Calculations on Li₂CoTiO₄ [C2/m] with DFT-PBE yield a lowest q = 0 optical phonon frequency ν_opt (minus sign if imaginary) of -73.61 1/cm. Calculations on C15 HfNi₂ [Fd3̄m] with vdW-DF-C09 yield a calculated band gap of 0.00 eV. Calculations on a neutral Cl vacancy (V_Cl) in rock-salt CsCl (supercell size: 32 atoms) with DFT-PBEsol yield a mean outward relaxation of the nearest neighbours around the defect of 0.033 Å and a largest atomic shift in the host crystal of 0.033 Å. Calculations on Bi substituting for Se (site 2 of 3) in In4Se3S [P3m1] (8.33% Bi) with DFT (LDA) (remark: doubtful: the moment doesn't fit the electron count, so bands are partly filled on this k-mesh) yield a total spin moment m_s of the cell of 0.552 Bohr magnetons and a maximum site-projected spin moment of 0.307 Bohr magnetons. Calculations on GaAl₄As₅ [Cm] with DFT-r2SCAN yield a ΔH_f of -0.60 eV/atom. With DFT-PBE, we obtain for a Ni substitutional on Li (Ni_Li) in Li₂FeCoP₂ [P4̄m2] (substituted fraction x = 1/8) a N(E) within ~0.4 eV of E_F of 0.310 states/eV per atom. Experimentally, Y (P63/mmc) has a work function of 3.1 eV (photoelectric measurement). With DFT-r2SCAN, we obtain for the hcp Y (101̄0) surface [P6₃/mmc] (t_film = 12.5 Å) a work function Φ of 3.43 eV. Calculations on the (110) surface of ScAlN2 [P4/mmm] (19.3 Å film) with DFT-PBEsol yield a CBM depth below vacuum of 2.71 eV.